1. NbW3S3Se5 (space group P3m1): TPSS computed electronic band gap 0.00 eV
2. Pb3CdTe4 (space group R-3m), -1.2% biaxial strain in the (0001) plane: HSE06 computed electronic band gap 0.64 eV
3. LiNCO (space group Pm): HSE06 computed electronic band gap 5.35 eV
4. C3H6N8O (space group P21/c): OFR2 computed electronic band gap 3.25 eV
5. Sr2NiTeO6 (space group Immm), moments aligned in the same direction: LDA (VWN) computed electronic band gap 0.00 eV; vs lab value: Sr2NiTeO6 (C2/m): optical gap = 3.97 eV (at room temperature, by diffuse reflectance, on a powder)
6. MoAs2 (space group C2/m), +2% biaxial strain in the (010) plane, other dimensions held: HSE06 computed electronic band gap 0.00 eV; vs lab value: unstrained MoAs2 (C2/m): band gap = 0 eV (a metal, no gap)
7. PuPt2Si2 (space group P4/nmm): PBEsol (remark: not the ground state) computed electronic band gap 0.00 eV
8. SrGaSiH (space group P3m1): evGW0@r²SCAN computed electronic band gap 1.08 eV
9. Xe (space group Im-3m): DD-PBE0 computed electronic band gap 10.13 eV; vs lab value: Xe (solid): band gap = 9.3 eV (at normal density)
10. Ba2ScBiO6 (space group R-3), constrained to the Pb2ScBiO6 lattice: HSE06 computed electronic band gap 3.97 eV
11. CsRb3P2F10 (space group Pmm2): DD-PBE0 computed electronic band gap 8.57 eV
12. ZnN6 (space group C2), -3% equibiaxial strain in (001): HSE06 computed electronic band gap 4.95 eV
13. YSc2AlC (space group P4/mmm): HSE06 computed electronic band gap 0.00 eV
14. tetragonal CaTiO3 (space group I4/mcm), +2.4% axial strain along [100] at fixed cross-section: GW (G₀W₀@r²SCAN) computed electronic band gap 3.83 eV; vs lab value: unstrained CaTiO3 (orthorhombic perovskite, Pnma): band gap = 3.5 eV
15. HfZr2TiO8 (space group C222), +3% biaxial strain in the (010) plane, other dimensions held: evGW@r²SCAN computed electronic band gap 5.56 eV
16. Pb4Sn3S6Se (space group Cm), -2% strain applied along the [010] axis: HSE06 computed electronic band gap 0.35 eV